DFT results

With PET-OMat-S (machine-learned potential), we obtain for Fe7Al2 (P-3m1) a volume per atom of 12 Å^3/atom.
With r2SCAN+D3(BJ), we obtain for Sn2SiS2Se4 (P3m1) (at 2 GPa) a theoretical Eg^dir of 1.008 eV.
Calculations on monoclinic CaAsH (P21/m, no. 11) with PBEsol0+SOC yield a theoretical Eg^dir of 1.690 eV, a polycrystalline shear modulus in the Voigt-Reuss-Hill approximation of 27.70 GPa, a Hill-averaged Young's modulus of 68.65 GPa, a Hill-averaged Poisson ratio of 0.239, an isotropic aggregate VP of 4.826 km/s and a polycrystalline shear wave velocity of 2.825 km/s.
When Ga3P2Sb (alloy, F-43m) is measured, the highest zone-centre phonon is 335 cm⁻¹ (film, Raman scattering). Calculations on monoclinic Ga3P2Sb (Cm, no. 8) (on the lattice of Ga3As2Sb) with PBEsol (remark: without LO-TO splitting) yield a highest optical phonon frequency at Γ of 328 cm^-1.
With PET-OMat-S (machine-learned potential), we obtain for orthorhombic intermetallic HfTiPt2W2 (Imm2, no. 44) (on the lattice of HfTiNi2W2) (remark: without LO-TO splitting) a highest optical phonon frequency at Γ of 327 cm^-1.
With r2SCAN+D3(BJ), we obtain for rhombohedral indium aluminum sulfide (InAlS3) (R3m, no. 160) a volume per atom of 22 Å^3/atom.
With HSE06, we obtain for hexagonal FeGe (-1.2% uniaxial strain along [1-100]) a wavenumber of the lowest-lying optical phonon at the Brillouin zone centre (negative if imaginary) of 95.90 cm^-1.
With r2SCAN, we obtain for V2CP MAX phase (P63/mmc, no. 194) an intrinsic resistivity at 300 K of 19 uOhm cm.
With HSE06, we obtain for rhombohedral scandium sodium selenide (ScNaSe2) (R3m, no. 160) (on the lattice of ScAgSe2) a theoretical electronic band gap of 2.5 eV.
Calculations on rhombohedral cadmium indium hafnium oxide (CdIn2HfO6) (R3, no. 146) (on the lattice of CdIn2GeO6) with r2SCAN yield an avg. NN distance rNN of 2.054 angstrom and an average Hf-site bond length (6 nearest neighbors) of 2.070 angstrom.
With PET-OMat-S (machine-learned potential), we obtain for Ti6Sn2O (Fm-3m) (remark: doubtful: the cell is unstable against strain in DFT) an elastic constant C11 of 113.8 GPa, an elastic constant C12 of 139.5 GPa and an elastic constant C44 of 66.86 GPa.
With PBEsol, we obtain for rhombohedral sodium thallium oxide (NaTlO2) (R3m, no. 160) a volume per atom of 14 Å^3/atom.
Calculations on cubic intermetallic CaLi2 (Fd-3m, no. 227) with r2SCAN yield a density of electronic states g(E) within roughly 0.2 eV on either side of the Fermi level of 0.706 states/eV per atom, a direction-averaged ωp of 5.614 eV and a ⟨ρλ⟩ (orientational average) of 11.25 10⁻¹⁶ Ω m².
Calculations on Cu2SnSiAs4 (I-42m) with HSE06 yield a volume per atom of 22 Å^3/atom.
Calculations on cubic rhodium palladium arsenide (RhPdAs) (F-43m, no. 216) with PBEsol yield a density of electronic states g(E) within roughly 0.2 eV on either side of the Fermi level of 0.606 states/eV per atom, an average electron speed at the Fermi level of 4.164 10⁵ m/s, a polycrystalline shear modulus in the Voigt-Reuss-Hill approximation of 26.15 GPa, a Hill-averaged Young's modulus of 74.96 GPa, an elastic constant C11 of 199.6 GPa and an elastic constant C12 of 182.3 GPa.
Calculations on tetragonal intermetallic CoPtNi2 (P4/mmm, no. 123) with HSE06 (remark: doubtful: it relaxed to a cell whose proportions differ from the given one's by over 8%) yield a density of electronic states g(E) within roughly 0.2 eV on either side of the Fermi level of 0.267 states/eV per atom, a degree of spin polarisation around EF of -33.64 %, a polycrystalline shear modulus in the Voigt-Reuss-Hill approximation of 75.93 GPa, a Hill-averaged Young's modulus of 197.6 GPa, an elastic constant C11 of 249.6 GPa and an elastic constant C12 of 189.4 GPa.
Calculations on cubic intermetallic VZn3 (Pm-3m, no. 221) with TM (remark: doubtful: it includes the strain energy of another functional's geometry) yield an E_f of -0.1 eV/atom.
Calculations on monoclinic zirconium niobium selenide (ZrNbSe4) (P2/m, no. 10) with vdW-DF-cx yield a density of electronic states g(E) within roughly 0.2 eV on either side of the Fermi level of 0.454 states/eV per atom.
With WC, we obtain for rhombohedral sodium silver thallium chloride (NaAg2TlCl6) (R3, no. 146) an E_f of -0.9 eV/atom.
With DD-RSH-CAM, we obtain for tetragonal Rb2TaSCl5 (I4mm, no. 107) a theoretical Eg^dir of 4.969 eV.
With PBEsol, we obtain for PtNiCuAl3 (Amm2) an E_f of -0.5 eV/atom.
With PBEsol, we obtain for tetragonal K2MoOF5 (I4mm, no. 107) a wavenumber of the lowest-lying optical phonon at the Brillouin zone centre (negative if imaginary) of -61.22 cm^-1.
With r2SCAN, we obtain for rhombohedral potassium zinc bismuth antimonide (K4ZnBiSb) (R3m, no. 160) an effective mass of electrons of 0.23 m_0.
With r2SCAN, we obtain for MgCdZn2S4 (Cm) (+0.8% biaxial strain in the (001) plane) (remark: without LO-TO splitting) a highest optical phonon frequency at Γ of 349 cm^-1.
Calculations on cubic intermetallic CuGaSn (F-43m, no. 216) with PBEsol yield a density of electronic states g(E) within roughly 0.2 eV on either side of the Fermi level of 0.357 states/eV per atom, an average electron speed at the Fermi level of 11.59 10⁵ m/s, a polycrystalline shear modulus in the Voigt-Reuss-Hill approximation of 22.71 GPa, a Hill-averaged Young's modulus of 62.24 GPa, an elastic constant C11 of 112.5 GPa and an elastic constant C12 of 63.63 GPa.
Calculations on D019 WCo3 (P63/mmc, no. 194) (+3% biaxial strain in the (10-10) plane) with EAM (force field) (remark: without LO-TO splitting) yield a highest optical phonon frequency at Γ of 308 cm^-1.
With HSE06, we obtain for Sc3N2S (Immm) a wavenumber of the lowest-lying optical phonon at the Brillouin zone centre (negative if imaginary) of 140.4 cm^-1.
With rSCAN, we obtain for Ta5In3 (Cmmm) a density of electronic states g(E) within roughly 0.2 eV on either side of the Fermi level of 0.526 states/eV per atom.
Calculations on orthorhombic indium gallium aluminum antimonide (In3GaAlSb5) (Imm2, no. 44) with PET-OMAD-S (machine-learned potential) yield a Debye temperature derived from elastic moduli of 215.0 K.
Calculations on D019 LaAl3 with PBEsol yield a phonon resistivity ρph perpendicular to c at T = 300 K of 41.17 uOhm cm, a c-axis electron-phonon resistivity at 300 K of 13.95 uOhm cm, a λe-ph of 0.279 and an electron mean free path λ (300 K) of 9.750 nm.
With DD-r2SCANH, we obtain for tetragonal scandium gallium aluminum nitride (ScGaAl2N4) (P-42m, no. 111) a theoretical Eg^dir of 5.186 eV.
As measured, CrSe (P63/mmc) has an ordered moment of 2.9 μB (powder, for Cr, in the basal plane, neutron diffraction). Calculations on CrSe (P63/mmc) with optB86b-vdW (remark: not the ground state) yield a density of electronic states g(E) within roughly 0.2 eV on either side of the Fermi level of 0.722 states/eV per atom, an average electron speed at the Fermi level of 3.520 10⁵ m/s, a degree of spin polarisation around EF of 44.66 % and a largest local spin magnetic moment μ_spin of 3.281 μ_B.